At the SevenNet-0 (machine-learned potential) level, InAl3O6 (Cm) (+0.5% biaxial strain in the (001) plane) shows an atomic volume of 11.0 Å³ per atom. According to SevenNet-0 (machine-learned potential), Y-123 (YBa2Cu3O7) (-1.5% biaxial strain in the (010) plane) has an atomic volume of 13.5 Å³ per atom. Experiment gives unstrained YBa2Cu3O7 (Pmmm) a volume of 13.25 Å³/atom (diffraction). According to MACE-MPA-0 (machine-learned potential), Li2TaNbO6 (C2) (+1% uniaxial strain along [010]) has an atomic volume of 12.8 Å³ per atom. According to MACE-MPA-0 (machine-learned potential), CuAu-ordered Ga2AsSb (P-4m2) (-2.4% biaxial strain in the (001) plane) has an atomic volume of 26.1 Å³ per atom. According to DFT-PBEsol, FeB2 (P6/mmm) (-1.2% uniaxial strain along [0001]) has an atomic volume of 7.0 Å³ per atom. When unstrained FeB2 (P6/mmm) is measured, the volume is 8.12 Å³/atom (diffraction). According to PET-OMAD-S (machine-learned potential), rhombohedral Li2GeMoO6 (R-3) (at 8 GPa) has an atomic volume of 9.1 Å³ per atom. According to DFT-PBE, orthorhombic TaOSe (Cmmm) has an atomic volume of 16.8 Å³ per atom. At the DFT-PBEsol level, titanite-type MnSi2O5 (spins ferromagnetic) shows an atomic volume of 9.8 Å³ per atom.